First-principles data

| compound | symmetry | system | method | result | experiment |
|---|---|---|---|---|---|
| zircon (ZrSiO4) | - | - | DFT (PBE) | calculated band-gap energy 4.6 eV | band gap = 6.5 eV (body-centred tetragonal, approximate) |
| cubic BAs | F-43m, no. 216 | (001) plane strained biaxially by -1.2% | GW (G0W0 from PBE) | calculated minimum direct band gap 4.034 eV | unstrained BAs (zinc blende, F-43m): smallest direct gap = 4.12 eV (300 K, spectroscopic ellipsometry) |
| zincblende AlP | F-43m, no. 216 | (001) plane strained biaxially by -1% | DFT (PBE) | hole effective mass m_h* harmonically averaged over directions 0.355 m₀ | - |
| rock-salt SrO | Fm-3m | +2.25% biaxial strain in the (001) plane, other dimensions held | DFT-LDA | average electron effective mass 0.50 m₀ | unstrained SrO (Fm-3m): electron mass = 0.77 m_e (polaron, Hall mobility) |
| α-CsCl | Pm-3m | - | GW (G0W0 from PBE) | calculated minimum direct band gap 7.886 eV | band gap = 8.3 eV |
| GaBNAs | P-6m2 | +1% biaxial strain in the (0001) plane | DFT-LDA | atomic volume 16 Å³/atom | - |
| orthorhombic Ta2CSi | Pmm2, no. 25 | lattice fixed to that of W2CSi | r2SCAN meta-GGA | DOS near E_F (about ±0.2 eV) 0.528 states/eV per atom; average band velocity magnitude at E_F 3.823 10⁵ m/s; Drude ħω_p (rms average over x, y and z) 4.484 eV; direction-averaged ρλ 10.98 10⁻¹⁶ Ω m² | - |
| antiperovskite Ca3NSb | - | - | DFT (PBEsol) | isotropic Poisson ratio (VRH) 0.168; longitudinal wave velocity of the polycrystalline aggregate 5.908 km/s; shear sound speed (polycrystalline) 3.733 km/s; θ_D from elastic constants 435.6 K | - |